Sn₃Si₅ [P3m1] | GFN1-xTB (tight binding) | C44: 12.04 GPa
B11 ZrAg [P4/nmm] | DFT-r2SCAN | cell volume per atom: 20.0 Å3/atom [measured: volume 19.85 Å³/atom (diffraction)]
Ba₃HfSn₂O₉ [Cmmm] | MACE-MPA-0 (machine-learned potential) | cell volume per atom: 14.7 Å3/atom
La₄Os₄Fe₂O₁₉ [I222] | DFT-r2SCAN | net magnetization: 0.28 μB per atom
Ge3SiO8 [Cc] | PW91 (remark: doubtful: it includes the strain energy of another functional's geometry) | energy relative to the P2/m ordering: -2.016 meV atom⁻¹
KNbSe₃ [R3m] | SevenNet-l3i5+D3(BJ) (machine-learned potential) (remark: doubtful: the cell is unstable against strain in DFT) | C11: 60.63 GPa | C12: 50.75 GPa | C13: 42.27 GPa | C33: 65.71 GPa | C44: -22.41 GPa
KBrF4 [I4/mcm] | DFT-r2SCAN | heat of formation: -1.79 eV per atom [measured: formation enthalpy -967.4 kJ/mol, or -1.671 eV/atom (quoted from Shagalov's 2010 dissertation)]
Fe3Zn [Fm-3m], at 5 GPa | DFT-r2SCAN | DOS near E_F (about ±0.2 eV): 0.582 states/eV per atom | mean Fermi velocity ⟨v_F⟩: 3.815 10⁵ m/s | spin polarization near the Fermi level: -48.18 % | maximum site-projected spin moment: 2.743 μ_B
YGaAl2N4 [P-42m] | DFT (LDA) | effective mass of electrons: 0.24 m0
SrCaAl₄Si₄ [P2/m], -1% (001) biaxial strain | DFT-PBEsol (remark: doubtful) | DOS near E_F (about ±0.2 eV): 0.112 states/eV per atom
PbSnSeTe [R3m] | DFT-PBE | cell volume per atom: 31.8 Å3/atom
BaSrPt₂O₆ [P-6m2] | DFT-r2SCAN | a: 5.564 Å | unit cell dimension c: 5.513 Å | ρ_calc: 7.990 g/cm3 | average nearest-neighbour interatomic distance: 2.187 Å
TaNbW2C2N2 [Pmm2], +4.5% biaxial strain in the (001) plane | DFT-PBEsol | DOS near E_F (about ±0.2 eV): 0.090 states/eV per atom | elastic strain energy: 101.5 meV atom⁻¹ | mean in-plane normal stress in the tension-positive convention: 32.21 GPa
rutile WO₂ | DFT-PBE | DOS near E_F (about ±0.2 eV): 0.244 states/eV per atom
NaLiSc₂Te₄ [P4/mmm] | PET-OMAD-S (machine-learned potential) | C44: 20.66 GPa | ν_VRH: 0.262 | polycrystalline P-wave velocity: 4.132 km s⁻¹ | transverse sound velocity v_t of the polycrystalline aggregate: 2.347 km s⁻¹ | Θ_D (elastic): 263.9 K
GaAl₃P₂As₂ [P3m1] | PET-OMAD-S (machine-learned potential) | heat of formation: -0.46 eV per atom